First-principles data

HSE06 gives ScZrTaO6 (P42nm) (+1.5% shear strain between [001] and [110]) a calculated direct band gap of 5.040 eV.
MACE-MPA-0 (machine-learned potential) predicts that Ta3CaN (Cmcm, No. 63) has a G_Hill of 37.12 GPa, a Young's modulus (Voigt–Reuss–Hill average) of 101.6 GPa, a ν (Hill average) of 0.368, a polycrystalline P-wave velocity of 3.893 km/s, a shear sound speed (polycrystalline) of 1.777 km/s and an elastic Debye temperature θ_D of 232.5 K.
PBEsol predicts that Mo2AuSe4 (Fd-3m, No. 227) (remark: not the ground state) has a frequency of the lowest Γ-point optical mode (negative values denote imaginary frequencies) of -139.9 cm-1.
MACE-MPA-0 (machine-learned potential) gives Ta5Rh (C2/m, No. 12) a volume per atom of 17 Å3/atom.
r2SCAN gives NiPbCl6 (R-3, No. 148) an elastic Debye temperature θ_D of 196.5 K.
PBEsol predicts that Sc5AlTe4 (I4/m, No. 87) (at 0.5 GPa) has a density of states N(E) averaged over approximately E_F ± 0.2 eV of 0.495 states/eV per atom.
HSE06 gives Sr2LuO3F (P4/nmm, No. 129) (on the lattice of Sr2ScO3F) a calculated direct band gap of 4.718 eV.
PBEsol predicts that ZrNb3MoN5 (Imm2, No. 44) has a formation energy of -1.2 eV/atom.
HSE06+D3 predicts that In2AlTeSe2 (Cm) (-2% biaxial strain in the (001) plane) has a calculated band gap of 2.0 eV.
rev-vdW-DF2 predicts that NbTi2SSe5 (P3m1, No. 156) (+3% biaxial strain in the (0001) plane, other dimensions held) has a calculated band gap of 0.0 eV.
OFR2 gives full-Heusler ZrCo2Ga (Fm-3m) a volume per atom of 13 Å3/atom.
r2SCAN gives Ta3N5 (Cmcm, No. 63) (+1.5% uniaxial strain along [001]) a calculated band gap of 1.5 eV.
rVV10 gives CrRh6Sn (P4/mmm) a volume per atom of 15 Å3/atom.
PET-OMat-S (machine-learned potential) gives RhRu5 (Cmmm, No. 65) a bulk modulus B of 286 GPa.
PBEsol gives zircon-type HfSiO4 (+1% uniaxial strain along [001]) a volume per atom of 11 Å3/atom. Experimentally, unstrained HfSiO4 (I41/amd) has a volume of 10.73 Å³/atom (diffraction).
PBEsol predicts that Fe6IrAl (R-3m, No. 166) has an elastic Debye temperature θ_D of 426.8 K.
HSE06 predicts that Ca3MoO6 (C2/m, No. 12) has an electron effective mass m* of 1.16 m_e.
HSEsol gives La2NiSb (Pnma, No. 62) (+1% uniaxial strain along [001]) a volume per atom of 27 Å3/atom.
GW (G₀W₀@r²SCAN) predicts that C4H12Br4FeP (F-43m, No. 216) (at 0.5 GPa) has a calculated band gap of 4.4 eV.
LDA predicts that RbSnBi (P63mc, No. 186) (remark: without LO-TO splitting) has a top zone-centre optical mode of 152 cm-1.
SevenNet-l3i5 (machine-learned potential) predicts that MnRh4Au (P-1, No. 2) has a volume per atom of 15 Å3/atom.
MACE-MPA-0 (machine-learned potential) gives Hf2Zr2Al3 (P6/mmm) a G_Hill of 51.42 GPa, a Young's modulus (Voigt–Reuss–Hill average) of 133.5 GPa, an elastic constant C11 of 196.6 GPa, an elastic constant C12 of 69.45 GPa, an elastic constant C13 of 71.08 GPa and an elastic constant C33 of 175.9 GPa.
PBEsol gives tilasite (CaMgAsO4F) a volume per atom of 12 Å3/atom. As measured, it has a volume of 12.11 Å³/atom (diffraction).
PET-OMat-S (machine-learned potential) gives In2Al5P5Sb2 (R3m) (+3% uniaxial strain along [11-20]) an elastic strain energy of 5.622 meV per atom and a stress along the uniaxial loading direction (positive for tension) of 2.414 GPa.